Calculated properties

Calculations on InCuGeSe<sub>4</sub> [I-4, No. 82] with r2SCAN+rVV10 yield an electron density of states mass of 0.17 m_e, an effective density of conduction states at 300 K of 1.7e+18 per cm³, a distance to the next conduction band of 0.93 eV, a hole mass of 0.80 m_e, a hole density of states mass of 1.6 m_e and an effective density of valence states at 300 K of 4.9e+19 per cm³. Calculations on GaPuO<sub>6</sub>H<sub>2</sub> [P-1, No. 2] with r2SCAN yield an electron density of states mass of 8.5 m_e, an effective density of conduction states at 300 K of 6.2e+20 per cm³, a distance to the next conduction band of its spin of 0.03 eV, a hole mass of 2.3 m_e, a hole density of states mass of 2.4 m_e and an effective density of valence states at 300 K of 9.5e+19 per cm³. Calculations on PaLi<sub>2</sub>Cs<sub>2</sub>Se<sub>4</sub> [C2/m, No. 12] with r2SCAN+rVV10 yield an electron density of states mass of 11 m_e, an effective density of conduction states at 300 K of 8.6e+20 per cm³, a distance to the next conduction band of its spin of 0.07 eV, a hole density of states mass of 24 m_e, an effective density of valence states at 300 K of 3e+21 per cm³ and a distance to the next valence band of its spin of 1.52 eV. With r2SCAN+U+rVV10, we obtain for Fe<sub>2</sub>K<sub>2</sub>Cl<sub>7</sub> [C2/m, No. 12] an electron density of states mass of 14 m_e, an effective density of conduction states at 300 K of 1.3e+21 per cm³, a distance to the next conduction band of its spin of 1.08 eV, a hole density of states mass of 14 m_e, an effective density of valence states at 300 K of 1.3e+21 per cm³ and a distance to the next valence band of its spin of 1.34 eV. Calculations on antifluorite rubidium telluride [Fm-3m, No. 225] with r2SCAN+rVV10 yield an electron density of states mass of 0.31 m_e, an effective density of conduction states at 300 K of 4.4e+18 per cm³, a distance to the next conduction band of 2.44 eV, a hole mass of 8.6 m_e, a hole density of states mass of 21 m_e and an effective density of valence states at 300 K of 2.5e+21 per cm³. With r2SCAN, we obtain for La<sub>3</sub>ONS<sub>2</sub> [C2/m, No. 12] an electron density of states mass of 1.4 m_e, an effective density of conduction states at 300 K of 4e+19 per cm³, a distance to the next conduction band of 0.35 eV, a hole mass of 4.1 m_e, a hole density of states mass of 4.8 m_e and an effective density of valence states at 300 K of 2.7e+20 per cm³. Calculations on C<sub>14</sub>H<sub>13</sub>CuN<sub>3</sub>OS [P-1, No. 2] with r2SCAN+rVV10 yield an electron density of states mass of 7.7 m_e, an effective density of conduction states at 300 K of 5.4e+20 per cm³, a distance to the next conduction band of its spin of 0.00 eV, a distance to the conduction bottom of the other spin of 0.74 eV, a hole mass of 4.2 m_e and a hole density of states mass of 3.6 m_e. With r2SCAN+rVV10, we obtain for C<sub>7</sub>H<sub>5</sub>Br<sub>2</sub>O<sub>2</sub>Re [P2<sub>1</sub>/m, No. 11] an electron density of states mass of 1.7 m_e, an effective density of conduction states at 300 K of 5.3e+19 per cm³, a distance to the next conduction band of 0.24 eV, a hole mass of 3.3 m_e, a hole density of states mass of 6.1 m_e and an effective density of valence states at 300 K of 3.8e+20 per cm³. Calculations on CrO$_6$TeYb [P-31c, no. 163] with r2SCAN+U yield an electron density of states mass of 25 m_e, an effective density of conduction states at 300 K of 3.2e+21 per cm³, a distance to the next conduction band of its spin of 0.00 eV, a hole mass of 5.8 m_e, a hole density of states mass of 7.4 m_e and an effective density of valence states at 300 K of 5.1e+20 per cm³. In experiments on Zn2CaSb2 (P-3m1), the hole mass is 0.58 m_e (powder, 300 K, density-of-states mass from Seebeck and Hall data). With r2SCAN+rVV10, we obtain for Zn<sub>2</sub>CaSb<sub>2</sub> [P-3m1, No. 164] an electron density of states mass of 0.34 m_e, an effective density of conduction states at 300 K of 5.1e+18 per cm³, a distance to the next conduction band of 1.45 eV, a hole mass of 0.26 m_e, a hole density of states mass of 0.49 m_e and an effective density of valence states at 300 K of 8.5e+18 per cm³. Calculations on NpCoCa<sub>2</sub>O<sub>6</sub> [P2<sub>1</sub>/c, No. 14] with r2SCAN+U yield an electron density of states mass of 6.1 m_e, an effective density of conduction states at 300 K of 3.8e+20 per cm³, a distance to the next conduction band of its spin of 0.00 eV, a distance to the conduction bottom of the other spin of 0.10 eV, a hole mass of 23 m_e and a hole density of states mass of 18 m_e. With r2SCAN+rVV10, we obtain for C<sub>14</sub>H<sub>14</sub>Zr [Cc, No. 9] an electron density of states mass of 3.9 m_e, an effective density of conduction states at 300 K of 1.9e+20 per cm³, a distance to the next conduction band of 0.09 eV, a hole mass of 32 m_e, a hole density of states mass of 14 m_e and an effective density of valence states at 300 K of 1.3e+21 per cm³.